{"formula": "wurtzite Si0.5Ge0.5", "sg": "#186", "xc": "GGA-PBE", "volume per atom [Å³ per atom]": 21.9}
{"formula": "FePd", "sg": "R-3m", "case": "-1% biaxial strain in the (0001) plane", "xc": "GGA-PBE", "magnetic moment per atom [μB per atom]": 1.59, "measured": "unstrained Fe0.5Pd0.5 (alloy, Fm-3m): saturation moment per atom 1.604 μB"}
{"formula": "Fe2CoPd", "sg": "#123", "xc": "EAM (force field)", "bulk elastic modulus [GPa]": 156}
{"formula": "SnWS4", "sg": "#10", "case": "under 3 GPa pressure", "xc": "LDA", "volume per atom [Å³ per atom]": 18.6}
{"formula": "Hf2ZrTiO8", "sg": "#6", "xc": "HSE06", "calculated minimum vertical band gap [eV]": 4.713}
{"formula": "Al4Zr3C6", "sg": "#166", "xc": "GGA-PBEsol", "density ρ [g/cm3]": 4.824, "⟨d_NN⟩ [angstrom]": 2.122, "lattice constant a [angstrom]": 3.326, "unit-cell edge length c [angstrom]": 48.92, "Zr-site bond length averaged over the 6 nearest neighbours [angstrom]": 2.351}
{"formula": "2H-barium manganese trioxide", "sg": "#194", "case": "+0.75% equibiaxial strain in (0001)", "xc": "GGA-PBEsol", "maximum local spin moment [Bohr magnetons]": 2.673, "E(ε) − E(0) [meV/atom]": 0.864, "average in-plane stress (σ_xx + σ_yy)/2 (tensile > 0) [GPa]": 1.581, "measured": "unstrained BaMnO3 (P63/mmc): ordered moment 1.31 μB (for Mn, 1.7 K, neutron powder diffraction)"}
{"formula": "ZnNiC2O6", "sg": "R-3", "xc": "PET-OMat-S (machine-learned potential)", "remark": "without LO-TO splitting", "highest-frequency Γ mode without LO–TO splitting [1/cm]": 1394}